Formula & Space group & Case & Theory & Remark & Result & experimental value \\
\hline
InBN2 & P-6m2 & - & rev-vdW-DF2 & - & mean atomic volume 14.5 Å³/atom & - \\
O4 Ta1 Tl1 & Cmc2$_{1}$ & +1.6% biaxial strain in the (001) plane & MACE-MPA-0 (machine-learned potential) & - & mean atomic volume 14.8 Å³/atom & - \\
Cr1 Nb1 S2 Se2 & P3m1 & - & optB88-vdW & - & mean atomic volume 19.8 Å³/atom & - \\
1T-titanium diselenide & - & - & MS2 & - & density of electronic states g(E) within roughly 0.2 eV on either side of the Fermi level 0.224 states/eV per atom; average Fermi velocity 3.601 10⁵ m/s & - \\
Al3AsS3 & R3m & - & PET-OMat-S (machine-learned potential) & - & lowest optical phonon frequency at Γ (imaginary shown as negative) 72.41 cm^-1 & - \\
demicheleite-(Cl) (bismuth sulfide chloride) & Pnma & at 6 GPa & r²SCAN+D3(BJ) & - & harmonic mean of the directional hole effective masses 0.529 m_e & - \\
hexagonal tungsten(VI) oxide & P6/mmm & - & PBE & - & theoretical min. direct gap 1.363 eV & WO3 (P21/c): smallest direct gap = 3.5 eV (direct optical gap, photoelectrochemical) \\
Sb1 Se4 V1 & P6$_{3}$/mmc & -1.2% biaxial strain in the (0001) plane & PBE+D3(BJ) & - & density of electronic states g(E) within roughly 0.4 eV on either side of the Fermi level 0.623 states/eV per atom; spin polarisation in the vicinity of the Fermi level 35.76 %; maximum atom-resolved spin moment 1.129 μB; E(ε) − E(0) 2.081 meV per atom; average in-plane stress (tensile positive) -1.078 GPa & - \\
Mo3 N4 Ta1 & P2/m & +2.25% uniaxial strain along [001] & PBE & - & mean atomic volume 10.4 Å³/atom & - \\
NaCl-type tin monophosphide & - & - & PBEsol & - & mean atomic volume 21.0 Å³/atom & - \\
silicon dioxide & P6$_{3}$22 & +2.4% biaxial strain in the (0001) plane, other dimensions held & non-SCC DFTB (tight binding) & without LO-TO splitting & top zone-centre optical mode 1232 cm^-1 & unstrained SiO2 (rutile (stishovite), P42/mnm): highest zone-centre phonon = 967 cm⁻¹ (Raman scattering) \\
Zn2SnGeO6 & R3 & - & MACE-MPA-0 (machine-learned potential) & without LO-TO splitting & top zone-centre optical mode 665 cm^-1 & - \\
sodium hexafluorobismuthate & Fm-3m & - & PBEsol & doubtful; without LO-TO splitting & top zone-centre optical mode 557 cm^-1 & - \\
Ge7 Si3 & R3m & +4.5% uniaxial strain along [0001] & PBEsol & - & mean atomic volume 22.8 Å³/atom & - \\
TiWAl2Co2 & Pm & - & AM05 & - & theoretical band gap 0.00 eV & - \\
WSe3 & Pm-3m & - & PBE & - & bulk modulus K 76 GPa & - \\
As2 Ga1 In2 N1 & P3m1 & - & MACE-MPA-0 (machine-learned potential) & - & mean atomic volume 22.6 Å³/atom & - \\
As4 Ca1 Pd4 Sr1 & C2/m & - & PBEsol & - & crystal density 7.460 g/cm³; ⟨d$_{NN}$⟩ 2.656 Å; lattice constant a 11.04 Å; lattice parameter b 4.325 Å; length of lattice vector c 8.645 Å; angle between the a and c axes of the conventional cell 113.0 degrees & - \\
Bi1 S3 Sb2 & P3m1 & - & LDA & - & theoretical band gap 0.00 eV & - \\
Ge5 Pb3 & Cm & - & PET-MAD-S 1.6 (machine-learned potential) & without LO-TO splitting & top zone-centre optical mode 243 cm^-1 & - \\
Ni1 Pd1 Te4 & P2/m & - & vdW-DF-C09 & - & lowest optical phonon frequency at Γ (imaginary shown as negative) 82.54 cm^-1 & - \\
Ag2Co2Ge2O7 & Ama2 & - & r²SCAN & - & maximum atom-resolved spin moment 2.620 μB & - \\
Bi1 Sb5 Te9 & - & atomically thin sheet, +2% uniaxial strain along a shortest lattice vector & WC & - & harmonic mean of the directional hole effective masses 0.434 m_e & - \\
Ge2 S5 Sc2 & P-3m1 & - & r²SCAN+rVV10 & - & electron band mass 0.41 m_e & - \\